Simulation summary

GaAl3N4 in P-43m, partner: Ag(001) / r2SCAN+rVV10 / W_ad on Ag(001) (r²SCAN+rVV10) 1.22 J m-2 / wetting ratio W_ad/2γ with Ag(001) (r²SCAN+rVV10) 0.48
LaBN2 in R-3c / DFT (r2SCAN) / V/N 13.0 Å3/atom [experimental value: LaBN2 (P-1): volume 12.64 Å³/atom (diffraction)]